Calculated properties

Formula & Symmetry & System & Theory & Remark & Result & lab value \\
\hline
MnTe$_2$ (manganese ditelluride) & Fd$\bar{3}$m, #227 & - & r2SCAN & doubtful: it includes the strain energy of another functional's geometry & ΔH$_f$ -0.40 eV atom⁻¹ & MnTe2 (cubic, Pa-3): formation enthalpy -123.4 kJ/mol (298 K) \\
HfTi3O8 & Cm & - & SevenNet-l3i5+D3(BJ) (machine-learned potential) & - & volume 12.7 Å³ per atom & - \\
Sr$_2$HfSnO$_6$ & Fm$\bar{3}$m, #225 & - & B3LYP & - & theoretical direct gap E$_g$,dir 6.161 eV & - \\
BiFe$_2$SbO$_6$ & Cm, #8 & +1% biaxial strain in the (100) plane & SevenNet-0 (machine-learned potential) & - & elastic strain energy 1.020 meV per atom; average in-plane stress (tensile positive) 1.128 GPa & - \\
CsCl-type TiFe & - & +3.6% biaxial strain in the (001) plane, other dimensions held & PBEsol & - & mean Fermi speed 4.000 10⁵ m/s; elastic strain energy 48.89 meV per atom; average in-plane stress (tensile positive) 16.13 GPa & - \\
AlCl3 & - & 2D form, strained +2% along both in-plane axes & PBE & - & m$_h$* (harmonic average over directions) 2.310 m0; elastic strain energy 4.261 meV per atom; average in-plane stress (tensile positive) 0.998 N/m & - \\
CdIn$_4$As$_4$Te & R3m, #160 & - & MACE-MPA-0 (machine-learned potential) & - & ΔH$_f$ -0.27 eV atom⁻¹ & - \\
GeTiO$_3$ & I4/m, #87 & at 0.5 GPa & PBEsol & - & m$_h$* (harmonic average over directions) 1.034 m0 & - \\
La$_2$BiScO$_6$ & P4/mmm, #123 & - & PBEsol & - & ΔH$_f$ -2.48 eV atom⁻¹ & - \\
HgMg$_7$S$_6$Te$_2$ & P3m1, #156 & - & SevenNet-0 (machine-learned potential) & - & bulk modulus K 45 GPa & - \\
Mg2ZnO3 & P63/mmc & - & r2SCAN & - & ΔH$_f$ -2.47 eV atom⁻¹ & - \\
body-centered cubic tantalum metal & - & +1.5% biaxial strain in the (110) plane & r2SCAN & - & volume 18.3 Å³ per atom & unstrained Ta (Im-3m): volume 18.06 Å³/atom (diffraction) \\